crystal; space group; system; method; remark; result; experiment
NiPtCoFe; Pmmm, no. 47; copper on the cobalt site (CuCo), 25% Cu doping; DFT (PBEsol); -; "density of states within about 0.4 eV of the Fermi level 0.815 states/eV per atom; spin polarisation near the Fermi level -41.84 %; net spin moment of the cell 20.68 μB; largest spin moment on one atom 2.882 μB"; -
In2AsSb; Pmn21; (100) surface, 6.8 Å film; rev-vdW-DF2; -; electron affinity 4.51 eV; -
TaSiC2; R3m; -; r2SCAN meta-GGA; -; "density of states within about 0.2 eV of the Fermi level 0.363 states/eV per atom; mean Fermi velocity 3.774 10⁵ m/s"; -
ordered Zr0.5Ti0.5Se1.5Te0.5; Pm, no. 6; two-dimensional crystal, number of layers: 5; r2SCAN+D3(BJ); doubtful: differences from other cells or methods may come from unequal k-meshes, smearings or other settings; density of states within about 0.2 eV of the Fermi level 0.165 states/eV per atom; -
RuTiO4(100) slab; Cmmm, no. 65; d_slab = 9.7 Å; DFT (PBEsol); -; surface energy 1.17 J/m2; -
TiMoS3Te; P3m1, no. 156; -; PBE+D3(BJ); -; largest spin moment on one atom 0.202 μB; -
2H-LaBr2; P63/mmc; Sr substituting for La, 1 in 8; DFT (PBEsol); doubtful; density of states within about 0.4 eV of the Fermi level 0.826 states/eV per atom; -
NiGdSi; P4/nmm, no. 129; -; PET-OMat-S (machine-learned potential); -; "shear modulus (Hill average) 45.43 GPa; Young's modulus (Hill average) 116.0 GPa; elastic constant C11 155.3 GPa; elastic constant C12 29.33 GPa; elastic constant C13 72.20 GPa; elastic constant C33 121.8 GPa"; -
LuCuS2; P3m1; (11-20) surface, 5.7 Å film; DFT (PBEsol); -; surface energy 0.86 J/m2; -
ordered Ga0.5Al0.5Sb(11-20) slab; R3m, no. 160; d_slab = 8.6 Å; DFT-LDA; -; ionization energy 4.88 eV; -
NiPtW(010) slab; Imm2, no. 44; d_slab = 9.4 Å; PET-OMat-S (machine-learned potential); -; surface energy 2.86 J/m2; -
ZB GaAs; -; -; r2SCAN meta-GGA; -; volume 22.8 Å³/atom; volume 22.59 Å³/atom (diffraction)